Task: estimate the DFT (PBE) result for Bi substituting for Ge in rutile GeO2 [P42/mnm] (1 in 8).
Answer: a-axis lattice constant 4.596 Å, lattice constant c 2.991 Å, mean dopant–neighbour distance over the 6 closest atoms 2.152 Å and ΔV_atom/V_atom 7.976 %

Task: estimate the PBE0@PBE result for the (010) surface of In4GaAlN6 [Cm] (5.1 Å film).
Answer: ionization energy 6.0 eV

Q: What does SevenNet-0 (machine-learned potential) give for In5Sb4Bi [Imm2]?
A: The E_f is -0.1 eV per atom.

Q: What does DFT (PBEsol) give for a neutral Li interstitial in alpha-Ga2O3 [R-3c] (40-atom cell)?
A: The max. displacement of host atoms is 0.281 Å.

Task: estimate the r2SCAN meta-GGA result for the WIrO4 (100) surface [Cmmm] (6.5 Å thick) (remark: doubtful: it includes the strain energy of another functional's geometry).
Answer: specific surface energy 1.7 J/m^2

Q: What does r2SCAN+rVV10 give for a 2D sheet of 1T-SnSe2 [P-3m1] (2-layer)?
A: The energy of cleavage is 0.3 J/m^2.

Q: What does revTPSS give for Na6AsPSe8 [P-4] (remark: doubtful: it includes the strain energy of another functional's geometry)?
A: The E_f is -0.8 eV per atom.

Q: What does vdW-DF-cx give for Pb substituting for Al (site 2 of 4) in GaAl4PSb4 [R3m] (1 in 16) (remark: doubtful: the moment doesn't fit the electron count, so bands are partly filled on this k-mesh)?
A: The total magnetic moment per cell is 0.550 μB and the largest on-site spin moment is 0.096 μB.

Q: What does DFT (PBE) give for NbWCN [P3m1]?
A: The a-axis lattice constant is 2.962 Å and the lattice constant c is 5.575 Å.

Q: What does DFT (PBEsol) give for InGa2P3 [Imm2]?
A: The calculated VBM–CBM gap is 1.2 eV.

Task: estimate the PBE+D3(BJ) result for the ordered Sb2Se0.5Te2.5 (010) surface [C2/m] (8.5 Å thick).
Answer: electron affinity (EA) 3.9 eV

Task: estimate the DFT (PBEsol) result for Cs3P2Br4Cl5 [P1].
Answer: E_f -1.2 eV per atom

Q: What does DFT (PBEsol) give for a 2D sheet of VReSe2S2?
A: The E_f is -0.8 eV per atom.

Q: What does PBE+D3(BJ) give for a 2D sheet of Cu2TeS2Se2 [Fmm2] (number of layers: 1) (remark: doubtful)?
A: The ionization energy is 5.2 eV.

Task: estimate the SevenNet-0 (machine-learned potential) result for BaFe2S3 [Cmcm].
Answer: E_f -1.0 eV per atom

Task: estimate the DFT (PBEsol) result for NaScZn4N4 [P2/m].
Answer: a-axis lattice constant 5.774 Å, length of lattice vector b 3.343 Å, lattice constant c 5.821 Å, ρ_calc 5.698 g cm⁻³, average nearest-neighbour interatomic distance 2.062 Å and angle between the a and c axes of the conventional cell 90.66 degrees

Task: estimate the HSE06@PBE result for Mo2WSn6 [C222].
Answer: calculated VBM–CBM gap 0.5 eV

Q: What does rev-vdW-DF2 give for NbW3S3Se4Te [Cm]?
A: The calculated VBM–CBM gap is 0.0 eV.

Q: What does DFT (PBE) give for the ordered Sn0.5Si0.5O2 (010) surface [Cmmm] (13.0 Å thick)?
A: The ionization energy is 7.3 eV.

Q: What does DFT (PBEsol) give for Sc2InGaO6 [R3]?
A: The average electron effective mass is 0.37 m_e.

Task: estimate the DFT-LDA result for a neutral chromium monovacancy in NaCrSe2 [R-3m] (relative to the pure elements, supercell of 28 atoms) (remark: doubtful: it includes the strain energy of another functional's geometry).
Answer: E_f 2.7 eV

Q: What does PET-MAD-S 1.6 (machine-learned potential) give for the PbSnO2 (110) surface [Imma] (3.9 Å thick)?
A: The specific surface energy is 0.5 J/m^2.

Task: estimate the revPBE result for Ba2PbTi3O9 [P3m1].
Answer: volume 14 Å3/atom

Task: estimate the DFT (PBE) result for a neutral oxygen monovacancy (next to 4 Al) in Al4SiO8 [C2/m] (26-atom host supercell).
Answer: mean outward relaxation of the nearest neighbours around the defect -0.044 Å and max. displacement of host atoms 0.264 Å

Q: What does DFT (PBEsol) give for the GeSiCSn (11-20) surface [R3m] (9.3 Å thick)?
A: The average nearest-neighbour interatomic distance is 2.059 Å, the film thickness t from the outermost nuclear positions is 8.599 Å and the minimum interatomic distance is 1.783 Å.

Q: What does HSE03 give for Tl substituting for Pb (site 1 of 4) in Pb2ZnO3 [P4mm] (12.5% Tl) (remark: doubtful)?
A: The calculated largest energy gap near the Fermi level is 2.136 eV, the total magnetic moment per cell is 0.004 μB and the largest on-site spin moment is 0.059 μB.

Q: What does DFT (PBEsol) give for the CoPtAgAl (110) surface [F-43m] (6.4 Å thick) (remark: doubtful)?
A: The DOS within ~0.2 eV of E_F is 0.965 states/eV per atom and the largest on-site spin moment is 1.424 μB.

Task: estimate the PBE0@PBE result for the tetragonal KHF2 (100) surface (11.2 Å thick).
Answer: calculated VBM–CBM gap 9.8 eV

Task: estimate the PBE+D3(BJ) result for WTe2 [Pmn21].
Answer: a-axis lattice constant 3.488 Å, length of lattice vector b 6.268 Å, lattice constant c 13.58 Å, ρ_calc 9.822 g cm⁻³, average nearest-neighbour interatomic distance 2.746 Å and mean layer spacing 6.790 Å
When it is measured, a = 3.496, b = 6.282, c = 14.073 Å (orthorhombic Td, earlier experimental lattice parameter, on the paper's own axes) and the density is 9.43 g/cm³ (orthorhombic, 298 K).

Q: What does PBE+D3(BJ) give for a zirconium-on-titanium substitution in beta-TiCl3 (doped with 25% zirconium) (remark: doubtful: the k-mesh, or the interpolation on it, may be too coarse)?
A: The spin polarization ratio near the Fermi energy is 44.52 %, the total magnetic moment per cell is 0.665 μB and the largest on-site spin moment is 0.216 μB.

Task: estimate the revPBE+D3(BJ) result for the Ga2BAs3 (100) surface [Imm2] (5.7 Å thick).
Answer: ionization energy 4.9 eV

Q: What does DFT (PBE) give for TiMoSi4 [P2/c]?
A: The DOS within ~0.4 eV of E_F is 0.400 states/eV per atom.